DFT results

At the r2SCAN level, GaAlO<sub>3</sub> (P2<sub>1</sub>/m) (in the unit cell of ScAlO<sub>3</sub>) shows a wavenumber of the lowest-lying optical phonon at the Brillouin zone centre (negative if imaginary) of 99.71 1/cm.
According to HSE06, CaFe<sub>2</sub>Si<sub>2</sub> (I4/mmm) (remark: doubtful) has a wavenumber of the lowest-lying optical phonon at the Brillouin zone centre (negative if imaginary) of 140.7 1/cm.
According to HISS, ZrGe (Pnma) has a calculated band gap of 0.00 eV. Experiment gives ZrGe (Pnma) a band gap of 0 eV (metallic, no gap).
At the PBEsol level, Sc3Ru2Tl (P4/mmm) (on the lattice of Sc3Ru2Al) shows a wavenumber of the lowest-lying optical phonon at the Brillouin zone centre (negative if imaginary) of 76.83 1/cm.
According to LDA, Sr<sub>2</sub>BaPbS<sub>4</sub> (P2/m) has a directionally averaged hole effective mass (harmonic mean) of 0.655 m0.
According to r2SCAN, NiPt (R-3m) has a total magnetic moment per atom of 0.56 μB per atom. In experiments on NiPt (disordered, Fm-3m), the saturation moment per atom is 0.25 μB (disordered, vibrating sample magnetometer).
According to HSE06, ordered Mg<sub>0.2</sub>Hg<sub>0.8</sub>S<sub>0.2</sub>Te<sub>0.8</sub> (I-4m2) (P = 6 GPa) has a calculated band gap of 0.79 eV.
According to MACE-MPA-0 (machine-learned potential), Hf<sub>2</sub>RhAl<sub>3</sub> (R-3m) has an elastic modulus C<sub>44</sub> of 88.37 GPa, a Poisson's ratio from the Hill-averaged bulk and shear moduli of 0.258, a longitudinal wave velocity of the polycrystalline aggregate of 5.238 km/s, a transverse wave speed c<sub>T</sub> in a polycrystalline solid of 2.990 km/s and a θ<sub>D</sub>^el of 385.8 K.
At the LDA level, Rh<sub>2</sub>CuNi<sub>3</sub> (Cmmm) shows a N(E) within ~0.2 eV of E<sub>F</sub> of 1.864 states/eV per atom, a spin polarization around the Fermi energy of -12.03 % and a maximum atom-resolved spin moment of 0.208 μ_B.
At the PBEsol+DMFT level, LiRuCl<sub>6</sub> (R-3) (remark: not the ground state) shows a max. long-lived d moment (PM state) of 2.331 μ_B and a highest instantaneous on-site magnetic moment of the d electrons of 2.676 μ_B.
At the AM05 level, Ti<sub>3</sub>NbC<sub>3</sub>N (Amm2) shows a volume of 10.1 Å³/atom.
According to SCAN+rVV10, Nb<sub>2</sub>CrMn (Fm-3m) (uniaxial [001] strain of +1%) has a N(E) within ~0.2 eV of E<sub>F</sub> of 0.821 states/eV per atom, an average electron speed at the Fermi level of 4.134 10⁵ m/s, a strain energy per atom of 1.465 meV atom⁻¹ and a stress along the uniaxial loading direction (positive for tension) of 3.381 GPa.
According to Stillinger-Weber (force field), ordered ZnS<sub>0.375</sub>Se<sub>0.125</sub>Te<sub>0.5</sub> (P3m1) has a VRH shear modulus G of 35.59 GPa, an E<sub>Hill</sub> of 94.46 GPa, an elastic modulus C<sub>11</sub> of 163.1 GPa, an elastic modulus C<sub>12</sub> of 81.50 GPa, an elastic modulus C<sub>13</sub> of 55.93 GPa and an elastic modulus C<sub>33</sub> of 122.1 GPa.
At the HSE06 level, BaIn<sub>2</sub>Ga<sub>2</sub> (I4/mmm) shows a volume of 26.1 Å³/atom.
According to r2SCAN, germanium dioxide (GeO<sub>2</sub>) (Pbca) (in the unit cell of TiO<sub>2</sub>) has a static k value of 19.1. Experimentally, unstrained GeO2 (P42/mnm) has a static permittivity of 14.5 (single crystal, in the basal plane, infrared reflectance).
According to r2SCAN, ordered Mg<sub>0.5</sub>Cd<sub>0.5</sub>Se<sub>0.75</sub>S<sub>0.25</sub> (Imm2) (remark: doubtful) has a CBM effective mass of 0.30 m0.
According to r2SCAN, HfFeIrTl (F-43m) has a N(E) within ~0.2 eV of E<sub>F</sub> of 0.307 states/eV per atom and an average electron speed at the Fermi level of 2.159 10⁵ m/s.
According to PBEsol, Pt<sub>2</sub>B (P6<sub>3</sub>/mmc) has a volume of 12.5 Å³/atom.
At the r2SCAN level, Mg<sub>6</sub>La<sub>4</sub>CuAg (Fmm2) shows a formation energy of -0.10 eV atom⁻¹.
According to PET-OMat-S (machine-learned potential), MnGe<sub>4</sub> (Im-3m) has a volume of 18.4 Å³/atom.
According to PET-OMAD-S (machine-learned potential), Hf<sub>2</sub>GaC (P6<sub>3</sub>/mmc) has a volume of 15.9 Å³/atom.
According to PBEsol, YZrAl4 (F-43m) has a calculated band gap of 0.00 eV.
According to PBEsol, YZnAsO (R-3m) (remark: without LO-TO splitting) has a highest Γ-point phonon frequency of 455 1/cm.
According to MACE-MPA-0 (machine-learned potential), MgY3O (Pm-3m) has a VRH shear modulus G of 41.85 GPa, an E<sub>Hill</sub> of 105.3 GPa, an elastic modulus C<sub>11</sub> of 112.3 GPa, an elastic modulus C<sub>12</sub> of 52.97 GPa, an elastic modulus C<sub>44</sub> of 52.69 GPa and a Poisson's ratio from the Hill-averaged bulk and shear moduli of 0.259.
At the PBEsol level, potassium nitrite (KNO<sub>2</sub>) (Cm) shows a volume of 18.4 Å³/atom. In experiments on it, the volume is 18.41 Å³/atom (diffraction).
At the PBEsol level, ordered YTiSn<sub>0.75</sub>Ge<sub>0.25</sub> (I4mm) shows a volume of 22.6 Å³/atom.
According to MACE-MPA-0 (machine-learned potential), Zr<sub>4</sub>AsN<sub>2</sub>S (P-6m2) has a formation energy of -1.48 eV atom⁻¹.
According to r2SCAN, Li<sub>3</sub>SbSe<sub>4</sub> (I-42m) has a mass per unit volume of 3.756 g/cm^3, an average distance from each atom to its closest neighbor of 2.522 Å, a unit cell dimension a of 5.972 Å, a unit-cell parameter c of 11.37 Å and an average Li-site bond length (4 nearest neighbors) of 2.562 Å.
At the PBEsol level, Hf<sub>4</sub>FeNi (P4/mmm) shows an elastic modulus C<sub>33</sub> of 191.4 GPa, an elastic modulus C<sub>44</sub> of 55.24 GPa, a Poisson's ratio from the Hill-averaged bulk and shear moduli of 0.329, a longitudinal wave velocity of the polycrystalline aggregate of 4.067 km/s, a transverse wave speed c<sub>T</sub> in a polycrystalline solid of 2.053 km/s and a θ<sub>D</sub>^el of 265.9 K.
According to HSE06, Sr2LaAgF8 (I4/mmm) has a formation energy of -3.69 eV atom⁻¹.
According to HSE06, CsRbLi<sub>4</sub>Br<sub>6</sub> (C2/m) has a CBM effective mass of 0.36 m0.
According to SCAN0, ordered CsAgSe<sub>0.5</sub>Te<sub>0.5</sub> (P4mm) has a calculated min. direct gap of 2.581 eV.